When SrSnZr2O6 in R3 (at 4 GPa) is calculated with DFT (PBEsol), the average electron effective mass is 0.75 m_e. We ran MS-B86bl on FeIr2Co in Pmmn and found that its density of states within about 0.2 eV of the Fermi energy is 0.944 states/eV per atom, its spin polarization P close to the Fermi level is 42.20 % and its maximum site-projected spin moment is 2.389 μ_B. When In6Te2Se3S in P3m1, #156 is calculated with SevenNet-0+D3(BJ) (machine-learned potential), the heat of formation is -0.4 eV/atom. We ran PBEsol+D3 on ordered Hg0.25Cd0.75S0.75Te0.25 in R3m, #160 and found that its volume per atom is 26 A^3/atom. We ran HSE06 hybrid DFT on GaNa4Br5 in C2/m, #12 and found that its avg. NN distance at the Br site (6 neighbors) is 3.038 angstrom. When Sc2SbS in R-3m is calculated with DFT-LDA, the density of states within about 0.2 eV of the Fermi energy is 0.478 states/eV per atom, the ⟨vF⟩ is 4.689 10⁵ m/s, the Hill shear modulus is 55.27 GPa, the Young's modulus (Voigt–Reuss–Hill average) is 139.1 GPa, the elastic stiffness c11 is 156.7 GPa and the elastic stiffness c12 is 48.81 GPa. We ran DFT (PBEsol) on WSr3O6 in C2/m, #12 (-1% biaxial strain parallel to (010)) and found that its hole conductivity effective mass (directional harmonic mean) is 2.703 m_e, its total energy per atom referenced to zero strain is 2.240 meV atom⁻¹ and its mean in-plane stress σ∥ (positive = tensile) is -2.301 GPa. We ran PBEsol+D3(BJ) on In2Si4O11 in P-1, #2 (remark: doubtful: it includes the strain energy of another functional's geometry) and found that its heat of formation is -2.3 eV/atom. We ran DFT (PBEsol) on MnMoAs in P4/nmm, #129 (uniaxial strain ε = +3% along [100]) and found that its magnetic moment is 0.0 Bohr magnetons per atom. We ran LDA (VWN) on Ag2Sn3Pb in Pn-3m (on the lattice of Cu2Sn3Pb) (remark: doubtful) and found that its density of states within about 0.4 eV of the Fermi energy is 0.533 states/eV per atom. We ran MACE-MPA-0 (machine-learned potential) on O3-CrLiO2 (uniaxial strain ε = +1.6% along [0001]) (remark: not the ground state) and found that its total energy per atom referenced to zero strain is 1.399 meV atom⁻¹ and its axial stress under uniaxial loading (tensile positive) is 3.148 GPa. When SnBiCu6 in P-6m2, #187 is calculated with HSE06 hybrid DFT, the lowest optical phonon frequency at Γ (imaginary shown as negative) is 66.25 cm-1. When ordered Sn0.5Ge0.5Pb3 in Pmm2, #25 is calculated with DFT-LDA, the density of states within about 0.2 eV of the Fermi energy is 0.279 states/eV per atom. We ran HSE06 hybrid DFT on HfTiAg in P4/mmm and found that its calculated band gap is 0.0 eV. We ran DFT (PBEsol) on HfPbNa2Se4 in P2/m, #10 (remark: without LO-TO splitting) and found that its maximum zone-center phonon frequency (no LO-TO splitting) is 191 cm-1. When SiCl3 in R-3 is calculated with r²SCAN+D3(BJ), the K0 is 8 GPa. When MoNbSe4 in Pmma, #51 is calculated with GAM (remark: doubtful: it includes the strain energy of another functional's geometry), the heat of formation is -0.3 eV/atom. When La2Ba2O5 in P4/mmm, #123 is calculated with HSE06 hybrid DFT, the heat of formation is -3.0 eV/atom. We ran DFT (PBEsol) on Ru2CaBa3S9 in P-3m1, #164 and found that its calculated band gap is 0.0 eV. We ran DFT (PBEsol) on SnRh6Cr in P4/mmm, #123 and found that its density of states within about 0.2 eV of the Fermi energy is 0.767 states/eV per atom, its spin polarization P close to the Fermi level is 14.88 % and its maximum site-projected spin moment is 1.042 μ_B. When AgNaI6 in P-1, #2 is calculated with AM05 (remark: doubtful: it relaxed to a cell whose proportions differ from the given one's by over 8%), the hole conductivity effective mass (directional harmonic mean) is 0.227 m_e. When PdCo2Fe5 in I-4m2, #119 (+1.5% biaxial strain parallel to (001)) is calculated with DFT (PBEsol), the magnetic moment is 2.1 Bohr magnetons per atom. When Mg5BeS3Se3 in P3m1 is calculated with PBE0, the calculated smallest direct gap is 4.527 eV. When Pt2Ta2HfS10 in C2/m, #12 (pressure: 4.5 GPa) is calculated with r²SCAN+D3(BJ), the unit-cell edge length a is 12.39 angstrom, the b-axis lattice constant is 3.437 angstrom, the c is 12.97 angstrom, the calculated density is 7.552 g/cc, the mean nearest-neighbor separation is 2.394 angstrom and the distance from tantalum to the closest atom in its first coordination shell is 2.391 angstrom. We ran EAM (force field) on CuAu in Pm-3m, #221 (+1.2% biaxial strain parallel to (001)) and found that its volume per atom is 14 A^3/atom. Experiment gives unstrained CuAu (P4/mmm) a volume of 14.39 Å³/atom (diffraction). We ran SevenNet-l3i5 (machine-learned potential) on PtCr2WC in P4/mmm, #123 (+0.5% biaxial strain parallel to (001)) and found that its volume per atom is 13 A^3/atom. We ran PET-OMAD-S (machine-learned potential) on Ta3W2C5 in R-3m, #166 and found that its elastic stiffness c44 is 194.6 GPa, its Poisson's ratio (Voigt–Reuss–Hill average) is 0.307, its longitudinal wave velocity of the polycrystalline aggregate is 5.878 km s⁻¹, its speed of sound (shear waves, polycrystal) is 3.104 km s⁻¹ and its elastic-constant Debye temperature TD is 469.3 K. We ran WC on MgCdSTe in Amm2 (remark: doubtful: it includes the strain energy of another functional's geometry) and found that its heat of formation is -0.7 eV/atom. We ran HSE06 hybrid DFT on chalcopyrite GaAgSe2 (pressure: 2 GPa) and found that its calculated smallest direct gap is 1.511 eV. Experimentally, GaAgSe2 (chalcopyrite, I-42d) at ambient pressure has a band gap of 1.8 eV (298 K, direct). When Ga2Co3Mn in P-3m1, #164 (pressure: 3 GPa) is calculated with DFT-LDA, the density of states within about 0.4 eV of the Fermi energy is 0.700 states/eV per atom, the spin polarization P close to the Fermi level is 37.99 % and the maximum site-projected spin moment is 2.683 μ_B. When WSSe in P3m1, #156 is calculated with rev-vdW-DF2, the hole conductivity effective mass (directional harmonic mean) is 0.920 m_e. When BiMg6Ca3Sb2As3 in P31m, #157 is calculated with DFT (PBEsol), the hole conductivity effective mass (directional harmonic mean) is 0.238 m_e.